At the PBEsol level, wurtzite GaAs (space group P63mc) shows a compression modulus of 71 GPa. Measurements on GaAs (F-43m) find a bulk modulus of 74.8 GPa.

At the PBEsol level, ordered In0.5Ga0.5N (space group P-4m2) shows a compression modulus of 159 GPa.